{"formula": "tetragonal Ge1 Si2", "sg": "No. 119", "xc": "PET-OMAD-S (machine-learned potential)", "volume [Å³/atom]": 21}
{"formula": "trigonal Pb2 Se3 Sn1", "sg": "No. 164", "case": "at 4 GPa", "xc": "PW91", "volume [Å³/atom]": 27}
{"formula": "C54-TiSi2", "case": "-2.4% uniaxial strain along [100]", "xc": "PET-OMAD-S (machine-learned potential)", "volume [Å³/atom]": 14, "observed": "unstrained TiSi2 (Fddd): volume = 14.14 Å³/atom (diffraction)"}
{"formula": "trigonal Co1 Ni1 Ru1 Si6", "sg": "No. 156", "case": "-0.75% biaxial strain in the (0001) plane", "xc": "PBE", "volume [Å³/atom]": 14}
{"formula": "tetragonal Ge1 O4 Zn3", "sg": "No. 123", "xc": "MACE-MPA-0 (machine-learned potential)", "volume [Å³/atom]": 11}
{"formula": "orthorhombic Cu3 In5 Sb1 Sn3", "sg": "No. 38", "case": "+0.8% uniaxial strain along [010]", "xc": "revPBE+D3(BJ)", "volume [Å³/atom]": 23}
{"formula": "hexagonal H1 Se1 Y1", "sg": "No. 187", "case": "+2.4% uniaxial strain along [11-20]", "xc": "LDA", "volume [Å³/atom]": 16}
{"formula": "rhombohedral Mn1 Ni1", "sg": "No. 166", "case": "-1.5% biaxial strain in the (0001) plane", "xc": "MEAM (force field)", "volume [Å³/atom]": 11, "observed": "unstrained Mn1 Ni1 (P4/mmm): volume = 11.89 Å³/atom (diffraction)"}
{"formula": "tetragonal Au2 Cu1 In1", "sg": "No. 123", "case": "+1% biaxial strain in the (001) plane", "xc": "PBE", "volume [Å³/atom]": 18}
{"formula": "orthorhombic Co3 Ni1 Si8", "sg": "No. 65", "case": "+1.6% biaxial strain in the (010) plane", "xc": "CHGNet 0.3.0 (machine-learned potential)", "volume [Å³/atom]": 13}
{"formula": "rhombohedral Ni2 Pd1 Ru2 Si10", "sg": "No. 160", "xc": "PET-OMat-S (machine-learned potential)", "volume [Å³/atom]": 15}
{"formula": "cubic Co2 P1", "sg": "No. 225", "xc": "MACE-MPA-0 (machine-learned potential)", "volume [Å³/atom]": 11, "observed": "Co2 P1 (Pnma): volume = 10.92 Å³/atom (diffraction)"}
{"formula": "hexagonal close-packed Ag", "case": "started as hcp", "xc": "GFN1-xTB (tight binding)", "volume [Å³/atom]": 19, "observed": "volume = 17.81 Å³/atom (diffraction)"}
{"formula": "tetragonal Al2 Ba1 O6 Ti1", "sg": "No. 123", "xc": "PBE", "volume [Å³/atom]": 11}
{"formula": "orthorhombic Hf1 O2", "sg": "No. 60", "xc": "SCAN", "volume [Å³/atom]": 12, "observed": "Hf1 O2 (P21/c): volume = 11.53 Å³/atom (diffraction)"}
{"formula": "MgHfAs2", "sg": "R-3m", "xc": "LDA", "volume [Å³/atom]": 20}
{"formula": "monoclinic Ag1 Bi1 I1 P1", "sg": "No. 6", "case": "at 1.5 GPa", "xc": "PET-OMat-S (machine-learned potential)", "volume [Å³/atom]": 27}
{"formula": "SnPbGeSi3N8", "sg": "Pm", "xc": "PBE", "volume [Å³/atom]": 13}
{"formula": "Al3GaN4", "sg": "Pm-3m", "case": "+0.75% biaxial strain in the (001) plane", "xc": "PBEsol", "volume [Å³/atom]": 9}
{"formula": "orthorhombic Ba1 O6 Pb1 Ti2", "sg": "No. 38", "xc": "SevenNet-l3i5 (machine-learned potential)", "remark": "doubtful: it relaxed to a cell whose proportions differ from the given one's by over 8%", "volume [Å³/atom]": 14}
{"formula": "orthorhombic N3 Ti2 W1", "sg": "No. 71", "xc": "SevenNet-l3i5 (machine-learned potential)", "volume [Å³/atom]": 10}
{"formula": "hexagonal Cu1 Pt1", "sg": "No. 194", "xc": "PBEsol", "volume [Å³/atom]": 13}
{"formula": "tetragonal F7 Ge1 Tl3", "sg": "No. 127", "case": "+1.6% biaxial strain in the (001) plane", "xc": "PBEsol", "volume [Å³/atom]": 17}
{"formula": "orthorhombic As2 Li2 Ni1", "sg": "No. 63", "xc": "PBE", "volume [Å³/atom]": 17}
{"formula": "rhombohedral Al2 C3 Hf5", "sg": "No. 166", "case": "-3.6% biaxial strain in the (0001) plane", "xc": "PBE", "volume [Å³/atom]": 15}
{"formula": "simple cubic Sn", "xc": "LDA", "volume [Å³/atom]": 28, "observed": "Sn (I41/amd): volume = 27.05 Å³/atom (diffraction)"}
{"formula": "W4Mo3", "sg": "Fmmm", "xc": "EAM (force field)", "volume [Å³/atom]": 16}
{"formula": "Al2PAs", "sg": "P3m1", "xc": "GFN1-xTB (tight binding)", "volume [Å³/atom]": 21}
{"formula": "KScTi2O6", "sg": "I-42m", "case": "at 12 GPa", "xc": "PBEsol", "volume [Å³/atom]": 10}
{"formula": "stannite-type Cu2ZnGeSe4", "case": "at 4 GPa", "xc": "PET-MAD-S 1.6 (machine-learned potential)", "volume [Å³/atom]": 21, "observed": "Cu2ZnGeSe4 (I-42m) at ambient pressure: volume = 21.73 Å³/atom (diffraction)"}
{"formula": "corundum-type Ti2O3", "sg": "No. 167", "case": "+2% biaxial strain in the (10-10) plane", "xc": "PBE", "volume [Å³/atom]": 11, "observed": "unstrained Ti2O3 (R-3c): volume = 10.44 Å³/atom (diffraction)"}
{"formula": "Ti3AlC2 MAX phase", "case": "-1% biaxial strain in the (0001) plane", "xc": "r2SCAN", "volume [Å³/atom]": 12}